Computed values

| Crystal | Space group | Case | Functional | Remark | Result | experimental value |
|---|---|---|---|---|---|---|
| Ag2 Au1 Mg3 Y3 | Amm2, #38 | - | r²SCAN+rVV10 | doubtful: it includes the strain energy of another functional's geometry | energy of formation -0.23 eV/atom | - |
| In2 Se1 Te1 | - | 2D sheet, +1% biaxial strain in its plane | HSE06@PBE | - | calculated smallest direct gap 1.697 eV | - |
| HfTa2NbC4 | Cm | - | r2SCAN | - | shortest distance from C to its first shell of neighbours 2.229 Å; longest distance from C to its first shell of neighbours 2.281 Å | - |
| Hf1 N2 V1 | P-6m2, #187 | on the lattice of HfTiN2 | r2SCAN | - | calculated band gap 0.00 eV | - |
| Au1 Ga1 Te2 | R-3m, #166 | at 4 GPa | PBE | - | change in volume -5.516 % | - |
| Al4 P3 Sb1 | Amm2, #38 | - | PBE | - | hole mass (harmonic mean over directions) 0.265 m_e | - |
| Bi2 Mn1 Te4 | R-3m, #166 | +1.5% uniaxial strain along [11-20] | PBE+D3(BJ) | not the ground state | largest spin moment on one atom 4.253 μB; energy relative to the unstrained cell 1.042 meV/atom; uniaxial stress, positive in tension 0.726 GPa | unstrained Bi2 Mn1 Te4 (R-3m): ordered moment = 4.04 μB (for Mn, 10 K, neutron powder diffraction) |
| Sb2AlAs3 | I-4m2 | on the lattice of In2AlAs3 | r2SCAN | - | density of states within about 0.2 eV of the Fermi level 0.388 states/eV per atom | - |